DFT results

## Ti2TaNbC2 in P3m1, no. 156
optB88-vdW results
density of states within about 0.4 eV of the Fermi level: 0.744 states/eV per atom

## Ti5TaAl2C4 in P-3m1, no. 164, V_Ta×, 48-atom supercell, referenced to the pure elements
r2SCAN+SOC results
formation energy: 5.7 eV

## paramelaconite (Cu4O3), S_Cu (2-fold site), substituted fraction x = 1/16
r²SCAN results
density of states within about 0.4 eV of the Fermi level: 0.298 states/eV per atom
spin polarisation near the Fermi level: 22.04 %
net spin moment of the cell: 7 μB
largest spin moment on one atom: 0.625 μB

## NbTi5Si6 in Immm, no. 71, V_Ti× (site 2 of 3), 24-atom host supercell
r2SCAN+SOC results
remark: doubtful: the average over energy may be far from the value at the Fermi level itself, and can even change the other way
density of states within about 0.4 eV of the Fermi level: 0.563 states/eV per atom

## Pd2InAl, (110) film, about 9 Å thick, with Hf for the outermost Al
WC results
density of states within about 0.2 eV of the Fermi level: 0.589 states/eV per atom

## TiCu2Ni3 in Imm2, no. 44
HSE06 results
volume: 12 Å³/atom

## InGa3AlSb5(010) in Cm, no. 8, d_slab = 4.4 Å
r2SCAN+D3(BJ) results
remark: doubtful: it includes the strain energy of another functional's geometry
surface energy: 0.6 J/m2

## Cs2Pt3Te4 in Fmmm, no. 69
PBEsol results
lowest optical phonon at the zone centre (negative if imaginary): 36.53 cm⁻¹

## Hf3Nb4C2N5 in Cm, no. 8, V_N× (site 3 of 5), 42-atom host supercell
rev-vdW-DF2 results
density of states within about 0.4 eV of the Fermi level: 0.339 states/eV per atom

## Ti3Mo3Al2(10-10) in R32, no. 155, d_slab = 10.2 Å
TM results
calculated band gap: 0.0 eV

## Mg3RhPt2 in P-3m1, no. 164
SevenNet-0 (machine-learned potential) results
formation energy: -0.7 eV/atom

## wurtzite GaP in P6_3mc, no. 186
BEEF-vdW results
calculated band gap: 1.4 eV
measured: GaP (P63mc): band gap 2.19 eV (nanostructure, film, 10 K, photoluminescence excitation)

## Ca2MgAu3Al4 in C222, no. 21, Ge_Al (site 3 of 3), substituted fraction x = 1/12
HSE06 results
density of states within about 0.4 eV of the Fermi level: 0.420 states/eV per atom

## Mo6ScCo17 in C2, no. 5
r²SCAN results
density of states within about 0.4 eV of the Fermi level: 0.956 states/eV per atom

## Rb2CaNiF6 in Fm-3m, no. 225, V_F×, 30-atom supercell, referenced to the pure elements
HSE06 results
remark: doubtful: it includes the strain energy of another functional's geometry
formation energy: 5.8 eV

## SrCa4Ag2 in P2_1/m, no. 11, V_Sr×, 28-atom host supercell
HSE06 results
density of states within about 0.4 eV of the Fermi level: 0.680 states/eV per atom